Calculated properties

GGA-PBEsol predicts that Ni4CoSi10 (space group I4/m, No. 87) (under +1.5% shear between [001] and [100]) has a mean density of states in a window of roughly ±0.4 eV centred on EF of 0.234 states/eV per atom, an E_strained − E_unstrained of 1.066 meV atom⁻¹ and a σ_shear of 1.714 GPa.

GGA-PBE predicts that face-centered cubic Ag (-1% [001] uniaxial strain) has a mean atomic volume of 17.8 Å3/atom. Experiment gives unstrained Ag (Fm-3m) a volume of 17.05 Å³/atom (293 K, diffraction).

PBEsol+U predicts that Cr2S3 (space group R-3, No. 148) has a max. atomic spin moment ms of 3.011 μB. Measurements on Cr2S3 (R-3) find an ordered moment of 1.82 μB (β, for Cr, 4.2 K, Cr III site).

SevenNet-l3i5 (machine-learned potential) gives TiSnPb2O6 (space group P4mm, No. 99) a mean atomic volume of 14.7 Å3/atom.

MACE-MPA-0 (machine-learned potential) gives SnSi2Ge3 (space group Imm2, No. 44) a bulk modulus B of 64 GPa.

PBE+D3(BJ) gives MoW3S2Se6 (space group P3m1, No. 156) (-1% [1-100] uniaxial strain) a mean strain normal to the load axis of 0.172 %.

PBEsol+D3(BJ) gives layered hexagonal AlN (at a pressure of 10 GPa) a calculated bandgap of 3.79 eV. When AlN (P63mc) at ambient pressure is measured, the band gap is 6.02 eV (298 K, direct).

PBEsol+D3(BJ) predicts that a two-dimensional crystal of InSb3Te6 (remark: doubtful) has an E_vac − E_CBM of 4.68 eV.